When a neutral Te-site vacancy (site 2 of 2) in Pb₇S₂Se₂Te₃ (#12) (vs. pure elements, 42 atoms/cell) is calculated with SevenNet-0 (machine-learned potential), the defect formation energy is 1.12 eV.
We ran r²SCAN on Ru-site Co in LaYRu₄ (#216) (1 of 16 replaced) (remark: doubtful) and found that its net spin moment of the cell is 1.228 μB.
When Hf₂ZrNi (#62) is calculated with PET-OMat-S (machine-learned potential), the bulk modulus is 106 GPa.
When a neutral Pd vacancy in NbPd4 (I4/m) (40-atom cell) is calculated with r2SCAN+SOC, the density of states within about 0.4 eV of the Fermi level is 0.706 states/eV per atom.
We ran SevenNet-0 (machine-learned potential) on the (1 0 0) face of RbMgBi (#129) (9.9 Å thin film) and found that its surface energy is 0.30 J/m².
We ran GGA-PBEsol on Mo-site In in WC-type MoC (1 of 18 replaced) and found that its density of states within about 0.4 eV of the Fermi level is 0.294 states/eV per atom.
When the (101) surface of Hf5AlPb2 (I4/mcm) (7.4 Å film) is calculated with GGA-PBEsol, the work function is 3.76 eV.
When the (10-10) face of Fe₃As (#194) (4.3 Å thin film) is calculated with PBEsol+SOC, the calculated band gap is 0.00 eV.
We ran HSE06 on the (1 0 1) face of Y₆In₃O₂ (#139) (4.6 Å thin film) and found that its work function is 2.68 eV.
When LiLa₂FeO₆ (#148) is calculated with MS0 (remark: not the ground state), the largest spin moment on one atom is 2.371 μB.
When BaCo₂Ga₉ (#191) is calculated with r²SCAN, the density of states within about 0.4 eV of the Fermi level is 0.191 states/eV per atom.
We ran r²SCAN on a neutral Cu-site vacancy in AuCu₂Zn (#123) (vs. pure elements, 32 atoms/cell) and found that its defect formation energy is 0.56 eV.
When the (110) surface of MgScCuZn (F-43m) (6.8 Å film) is calculated with GGA-PBEsol, the surface energy is 1.38 J/m².
Measurements on ZnTiO3 (R-3) find a band gap of 3.06 eV. When ZnTiO₃ (#36) is calculated with HSE06, the calculated smallest direct gap is 4.189 eV.
We ran r2SCAN+D3(BJ) on Nb-site Hf in palmierite-type Ba₃Nb₂O₈ (1 of 4 replaced) and found that its substitution energy is 2.09 eV.
We ran r²SCAN on Mg₃Y₂LuIr₂Au (#38) and found that its density is 8.963 g/cm³, its mean distance to the nearest neighbour is 2.816 Å, its lattice constant a is 4.023 Å, its lattice constant b is 12.64 Å, its lattice constant c is 7.337 Å and its mean distance from Y to its 11 nearest neighbours is 3.156 Å.
When Ni substituting for Ag in CsAgO (I4/mmm) (1 in 12) is calculated with HSE06, the substitution energy is -1.18 eV.
When Fe₅Rh (#12) is calculated with r²SCAN, the calculated band gap is 0.00 eV.
We ran HSEsol on SnAg (#194) and found that its calculated band gap is 0.00 eV.
When the (1 0 0) face of Fe₂Pt₂Pd₅ (#12) (8.2 Å thin film) is calculated with r²SCAN, the density of states within about 0.2 eV of the Fermi level is 0.787 states/eV per atom, the spin polarisation near the Fermi level is -59.55 % and the largest spin moment on one atom is 3.462 μB.
We ran HSE06 on Mg-site Ag in Cs₃MgH₅ (#140) (1 of 4 replaced) (remark: doubtful: it includes the strain energy of another functional's geometry) and found that its substitution energy is 2.97 eV.
We ran HISS on Pt-site Ag (site 1 of 2) in Ti₆Pt₇Al₁₆ (#225) (1 of 7 replaced) and found that its density of states within about 0.4 eV of the Fermi level is 0.209 states/eV per atom.
When AlVO4 (Cmcm) is calculated with revTPSS, the hole mass (harmonic mean over directions) is 1.866 m_e.
We ran r²SCAN on the (1 0 0) face of CrCo₅ (#12) (11.0 Å thin film) (remark: doubtful) and found that its calculated band gap is 0.00 eV.
When Te-site Sn (site 3 of 3) in α-GaTe (1 of 18 replaced) is calculated with HSE06+D3(BJ) (remark: doubtful: it includes the strain energy of another functional's geometry), the substitution energy is 2.42 eV.
We ran GGA-PBEsol on Cu-site Ge in infinite-layer CaCuO₂ (1 of 8 replaced) and found that its density of states within about 0.4 eV of the Fermi level is 0.133 states/eV per atom.
When O-site N (site 1 of 3) in RuO₂ (#12) (1 of 24 replaced) is calculated with r2SCAN+rVV10, the density of states within about 0.4 eV of the Fermi level is 0.597 states/eV per atom.
We ran HSE06 on the (1 0 0) face of Cs₃Ag₂Cl₃Br₂ (#139) (10.2 Å thin film) and found that its surface energy is 0.11 J/m².
Experimentally, Sr3V2O8 (R-3m) has a = 5.621, c = 20.1 Å (diffraction). When palmierite-type Sr₃V₂O₈ is calculated with HSE06, the density is 4.438 g/cm³, the mean distance to the nearest neighbour is 1.878 Å, the lattice constant a is 5.643 Å, the lattice constant c is 20.06 Å and the mean distance from Sr to its 6 nearest neighbours is 2.650 Å.
When the (11-20) face of MgLa₂MnO₆ (#148) (8.2 Å thin film) is calculated with HSE06 (remark: doubtful: the result may have an error that comes from the set-up or the analysis), the largest spin moment on one atom is 2.673 μB.
We ran GGA-PBEsol on the (001) surface of ScSeS (C2/m) (20.2 Å film) and found that its surface energy is 0.39 J/m².
We ran LDA on N substituting for O in a sheet of CdSn2O2Br2 (16.7% N) and found that its ionization potential is 6.03 eV.